Computed values

Formula & Space group & System & Functional & Result & measured \\
\hline
C14H14Cl2CdN2O & P-1, no. 2 & - & DD-PBE0 & computed minimum direct energy gap 4.060 eV & - \\
SrO2 & Pnma & +0.5% biaxial strain in the (010) plane & DD-r2SCANH & computed minimum direct energy gap 6.735 eV & - \\
C1 Cl6 Ga4 O1 & R3m, no. 160 & at a pressure of 1 GPa & vdW-DF3-opt2 & computed minimum direct energy gap 2.595 eV & - \\
ordered Hf0.25Zr0.25Ti0.5Se2 & - & sheet, +1% in-plane uniaxial strain perpendicular to the shortest lattice vector & HSE06 hybrid DFT & computed minimum direct energy gap 0.645 eV; energy relative to the unstrained structure 0.774 meV/atom; uniaxial stress (tension positive) 0.708 N/m & - \\
HfSiO4 & I41/amd & - & RS-DDH & computed minimum direct energy gap 8.436 eV & - \\
C4 Mn1 N1 Se5 & C2/c, no. 15 & - & r2SCANh & computed minimum direct energy gap 1.688 eV & - \\
K2Ti4O9 & C2/m & at 8 GPa & HSE06 hybrid DFT & computed minimum direct energy gap 5.062 eV; hole conductivity effective mass (directional harmonic mean) 4.806 m_0 & K2Ti4O9 (C2/m) at ambient pressure: band gap = 3.54 eV (optical absorption edge) \\
Cs1 O3 Ta1 & Pm-3m, no. 221 & - & rev-vdW-DF2 & computed minimum direct energy gap 1.865 eV & - \\
I3 Pb1 Tl1 & Pnma, no. 62 & - & r2SCAN0 & computed minimum direct energy gap 4.105 eV & I3 Pb1 Tl1 (Cmcm): band gap = 2.3 eV \\
Ba5Se4Te & I4/m & - & HSE06 hybrid DFT & computed minimum direct energy gap 2.773 eV; hole conductivity effective mass (directional harmonic mean) 0.491 m_0 & - \\
N3 Ta1 Zn2 & C2/m, no. 12 & - & HSE06 hybrid DFT & computed minimum direct energy gap 2.079 eV & - \\
C1 O1 Te1 & R3m, no. 160 & at a pressure of 2 GPa & HSE06+D3 & computed minimum direct energy gap 3.620 eV; hole conductivity effective mass (directional harmonic mean) 1.133 m_0 & - \\
Al2SeSCl2 & Pm & +2.4% uniaxial strain along [010], other dimensions held & GW (G0W0 from HSE06) & computed minimum direct energy gap 5.905 eV; median ħω of optical transitions 10.10 eV & - \\
Ge5 Ni2 Pt3 Ti5 & C2, no. 5 & at a pressure of 15 GPa & GW (G0W0 from r2SCAN) & computed minimum direct energy gap 1.287 eV & - \\
Ag1 Ga1 Se2 & Ibam, no. 72 & - & r2SCANh & computed minimum direct energy gap 2.444 eV & Ag1 Ga1 Se2 (chalcopyrite, I-42d): band gap = 1.83 eV (300 K) \\
ordered Mg0.5Zn0.5Se & R3m, no. 160 & ε_biax = +2.4% in the (10-10) plane & HSE06 hybrid DFT & computed minimum direct energy gap 2.437 eV; hole conductivity effective mass (directional harmonic mean) 0.414 m_0; energy relative to the unstrained structure 8.067 meV/atom; average in-plane stress (tensile positive) 2.146 GPa & - \\